First-principles data

Task: estimate the HSE06@PBE result for 3C-SiC (F-43m) (-1% biaxial strain in the (001) plane).
Answer: calculated smallest direct gap 5.743 eV
Measurements on unstrained SiC (cubic, F-43m) find a smallest direct gap of 6.0 eV (300 K).

Task: estimate the hybrid DFT (HSE06) result for LiBiNF (P3m1).
Answer: calculated smallest direct gap 2.566 eV

Q: What does HSE06@PBE give for Ge$_{2}$SiN$_{4}$ (Pm) (-1% uniaxial strain parallel to [010])?
A: The calculated smallest direct gap is 4.748 eV.

Task: estimate the PBE0@PBE result for Mg$_{3}$PSb (P3m1) (at 4 GPa).
Answer: calculated smallest direct gap 2.130 eV

Task: estimate the hybrid DFT (HSE06) result for Ce$_{2}$SnPbO$_{6}$ (R3) ((0001)-plane biaxial strain: +3%).
Answer: calculated smallest direct gap 2.729 eV

Task: estimate the hybrid DFT (HSE06) result for Cd$_{4}$SSe$_{2}$Te (P3m1) ((0001)-plane biaxial strain: +2%).
Answer: calculated smallest direct gap 0.779 eV

Task: estimate the HSE06@PBE result for Si$_{2}$N$_{2}$O (Cmc2$_{1}$) ((010)-plane biaxial strain: -1.2%).
Answer: calculated smallest direct gap 6.720 eV

Task: estimate the DFT (PBE) result for LaNbO$_{4}$ (P-4m2) (in the unit cell of YNbO$_{4}$).
Answer: calculated smallest direct gap 1.531 eV
As measured, unstrained LaNbO4 (monoclinic fergusonite, C2/c) has a band gap of 4.35 eV (powder, UV-vis diffuse reflectance).

Q: What does DFT (PBEsol) give for PbTiO$_{3}$ (Amm2) (in the unit cell of BaTiO$_{3}$)?
A: The calculated smallest direct gap is 2.392 eV.

Task: estimate the HSEsol result for orthorhombic perovskite LaScO$_{3}$ ((001)-plane biaxial strain: +2%).
Answer: calculated smallest direct gap 5.880 eV
Experiment gives unstrained LaScO3 (Pnma) a band gap of 6.0 eV (onset of optical conductivity).

Task: estimate the DFT (LDA) result for AgBiO2 (P21/m).
Answer: calculated smallest direct gap 1.792 eV

Q: What does DFT (LDA) give for TiSi$_{2}$O$_{6}$ (C2) (in the unit cell of Si$_{2}$GeO$_{6}$)?
A: The calculated smallest direct gap is 4.455 eV.

Task: estimate the hybrid DFT (HSE06) result for a sheet of AlPN$_{2}$.
Answer: calculated smallest direct gap 3.295 eV

Q: What does GW (G₀W₀@PBE) give for GaScO$_{3}$ (R32)?
A: The calculated smallest direct gap is 5.739 eV.

Q: What does GLLB-SC give for a sheet of SnMgO$_{2}$?
A: The calculated smallest direct gap is 4.099 eV.

Task: estimate the HSE06@PBE result for HfZrSiGeO$_{8}$ (I-4m2).
Answer: calculated smallest direct gap 6.886 eV

Q: What does hybrid DFT (HSE06) give for AlB3N4 (P-6m2)?
A: The calculated smallest direct gap is 3.840 eV.

Task: estimate the B3LYP result for cubic PbZrO$_{3}$.
Answer: calculated smallest direct gap 3.954 eV

Q: What does HSEsol give for BaSeO$_{3}$ (P2$_{1}$/m)?
A: The calculated smallest direct gap is 5.119 eV.

Task: estimate the hybrid DFT (HSE06) result for MgGeN$_{2}$ (P3m1) (-1.6% uniaxial strain parallel to [0001]).
Answer: calculated smallest direct gap 1.207 eV
Measurements on MgGeN2 (Pna21) find a band gap of 4.28 eV (film, optical transmittance).

Task: estimate the PBE+D3(BJ) result for Sb2SeTe2 (R3m) (+2% uniaxial strain along [11-20]).
Answer: calculated smallest direct gap 0.164 eV
When unstrained Sb2SeTe2 (alloy, R-3m) is measured, the band gap is 0.42 eV (98 K, FTIR).

Task: estimate the PBE0 result for Mg2YPO6 (Cc).
Answer: calculated smallest direct gap 6.074 eV

Q: What does DFT (PBE) give for CaIn$_{2}$SbP (P6$_{3}$mc) (in the unit cell of CaIn$_{2}$AsP) (remark: doubtful: the gap is so narrow that the bands may be crossed or inverted)?
A: The calculated smallest direct gap is 0.222 eV.

Task: estimate the HSE06@PBE result for a sheet of GaSe (ε$_{biax}$ = -0.8% in plane).
Answer: calculated smallest direct gap 3.269 eV

Task: estimate the DFT (PBEsol) result for Ba$_{2}$ZrTiO$_{6}$ (P4/mmm) ((110)-plane biaxial strain: +1%).
Answer: calculated smallest direct gap 2.272 eV

Task: estimate the DFT (PBE) result for LuAl$_{3}$O$_{6}$ (R3) (+1.6% uniaxial strain parallel to [1-100]).
Answer: calculated smallest direct gap 4.850 eV

Q: What does DFT (LDA) give for 2H-CdI$_{2}$?
A: The calculated smallest direct gap is 2.575 eV.
In the lab, CdI2 (P63mc) shows a smallest direct gap of 3.8 eV (at an unstated temperature, by optical reflectivity, on a single crystal).

Q: What does DFT (PBEsol) give for ZrGeO$_{4}$ (I-4m2) ((110)-plane biaxial strain: -1.5%)?
A: The calculated smallest direct gap is 3.319 eV.

Task: estimate the DFT (PBEsol) result for a sheet of HfSn$_{2}$S$_{5}$Se (ε$_{biax}$ = -0.75% in plane).
Answer: calculated smallest direct gap 1.229 eV

Task: estimate the DFT (r2SCAN) result for Sc2AlN3 (Immm) (+3% biaxial strain in the (001) plane).
Answer: calculated smallest direct gap 2.097 eV

Q: What does PBEsol0 give for zinc-blende AlP (F-43m) ((110)-plane biaxial strain: +2.4%)?
A: The calculated smallest direct gap is 4.018 eV.
When unstrained AlP (zincblende, F-43m) is measured, the smallest direct gap is 3.62 eV (298 K).

Q: What does PBE+D3 give for Ga$_{8}$Se$_{5}$S$_{3}$ (P3m1)?
A: The calculated smallest direct gap is 1.208 eV.